Simulation summary

According to DFT (LDA), CdBr2 (P-3m1) has a volume of 25.9 Å³ per atom.
At the DFT (LDA) level, the barium copper fluoride BaCuF₄ (Cmc2₁) (remark: doubtful: this method may have relaxed the cell to another structure than the given one) shows a volume of 13.2 Å³ per atom. Experiment gives it a volume of 14.46 Å³/atom (diffraction).
At the DFT-PBEsol level, the tin carbide SnC₇ (Cm) shows a volume of 10.3 Å³ per atom.
At the PET-OMat-S (machine-learned potential) level, hexagonal gallium mononitride (-0.75% (0001) biaxial strain) shows a volume of 11.6 Å³ per atom. Experimentally, unstrained GaN (P63mc) has a volume of 11.52 Å³/atom (diffraction).
According to PBE+D3(BJ), Ge1 Se4 Sn1 (P3̄m1) has a volume of 23.8 Å³ per atom.
At the DFT-PBEsol level, WZ indium monoarsenide (+1% (0001) biaxial strain) shows a volume of 28.5 Å³ per atom. In the lab, unstrained InAs (F-43m) shows a volume of 27.79 Å³/atom (diffraction).
At the RPBE level, D03 Fe₃Ge shows a volume of 12.2 Å³ per atom. As measured, Fe3Ge (P63/mmc) has a volume of 12.21 Å³/atom (diffraction).
At the MS2 level, wurtzite SiGe shows a volume of 21.4 Å³ per atom.
According to DFT-PBEsol, Lu2Sc2Sn3 (P-6m2) (at 6 GPa) has a volume of 26.8 Å³ per atom.
According to DFT-PBEsol, the cobalt tungsten phosphide CoWP (Pnma) (uniaxial [010] strain of +2%) has a volume of 12.0 Å³ per atom.
According to DFT-PBEsol, Cu3Ni3In2Sb2 (Pmm2) has a volume of 15.9 Å³ per atom.
At the PET-OMat-S (machine-learned potential) level, the manganese vanadium ruthenium oxide MnV₂RuO₆ (R3) shows a volume of 11.0 Å³ per atom.
At the DFT-PBE level, cubic perovskite lead(II) zirconate shows a volume of 14.6 Å³ per atom. In experiments on PbZrO3 (Pbam), the volume is 14.27 Å³/atom (100 K, diffraction).
According to GFN1-xTB (tight binding), Ti3V2N5 (R-3m) (at 10 GPa) has a volume of 8.0 Å³ per atom.
According to GFN1-xTB (tight binding), In4P2AsSb (P-4m2) (+0.75% biaxial strain in the (001) plane) has a volume of 28.8 Å³ per atom.
At the PBE+U level, Mn2ZnGe2O7 (P-421m) shows a volume of 13.3 Å³ per atom.